Simulation summary

copper bismuth oxide (CuBi3O6) [P2/m, #10], (110) surface, d_slab = 6.3 Å by r²SCAN+D4 => calculated minimum direct energy gap 0.987 eV
Sn3GeS4Se4 [Pm] by HSE06+D3 => calculated minimum direct energy gap 1.337 eV
MgAg2Sn [P4/mmm], In substituting for Sn, 1 in 8 by r²SCAN+SOC => density of states within about 0.4 eV of the Fermi energy 0.275 states/eV per atom
Co-Ni-Ag-Al compound Co2NiAgAl4 [Cmmm, #65], (100) surface, d_slab = 12.1 Å by HSE06 => density of states within about 0.2 eV of the Fermi energy 0.257 states/eV per atom
chalcopyrite AgInSe2 [I-42d] by r2SCAN => V/N 28.1 Å³/atom; vs experimental value: volume 27.27 Å³/atom (diffraction)
Ta2NbCN2 [P3m1, #156], P(N) (next to 6 Ta), site fraction 1/8 by HSE06 => density of states within about 0.4 eV of the Fermi energy 0.338 states/eV per atom
alpha-WO3 [P4/ncc, #130], Li(W), site fraction 1/8 by r²SCAN+rVV10 (remark: doubtful: the moment doesn't fit the electron count, so bands are partly filled on this k-mesh) => total magnetic moment per cell 2.481 μB, maximum local spin moment 0.628 μB
zirconium gallium nitride (Zr2GaN) [R3m, #160], (11-20) surface, d_slab = 8.1 Å by HISS (remark: doubtful: it includes the strain energy of another functional's geometry) => specific surface energy 1.97 J/m2
Fe-Co-Al compound FeCoAl [P3m1, #156], neutral V(Co) (14-fold site), calculated in a cell of 36 atoms by HSE06 => density of states within about 0.4 eV of the Fermi energy 0.311 states/eV per atom, spin polarization near the Fermi level -17.96 %, total magnetic moment per cell 46.13 μB, maximum local spin moment 3.153 μB
Zn2Si2P3As [C2, #5], Sn(As), site fraction 1/4 by MACE-MPA-0 (machine-learned potential) => substitutional energy 1.31 eV
cadmium tin zinc oxide (CdSnZnO3) [P21/m, #11] by r²SCAN+D3(BJ) => me* 0.40 mₑ
Fr3Bi [Fm-3m], (110) surface, 6.6 Å film by BEEF-vdW (remark: doubtful) => density of states within about 0.2 eV of the Fermi energy 1.058 states/eV per atom
titanium oxide (Ti6O) [C2/m, #12], Cl(O), site fraction 1/4 by HSE06 => density of states within about 0.4 eV of the Fermi energy 0.533 states/eV per atom
Al2BiSbO8 [Cmmm, #65] by PBE0-1/3 (remark: doubtful) => calculated largest eigenvalue gap in the neighborhood of the Fermi level 3.667 eV
rubidium silver telluride (RbAg3Te2) [P-3m1, #164], neutral H(i), 36-atom supercell, referenced to the pure elements by HSE06 => E_f 1.50 eV
Ba-Rh-Zn compound BaRhZn2 [R3m, #160] by r2SCAN => a-axis length 4.389 Å, unit cell dimension c 16.99 Å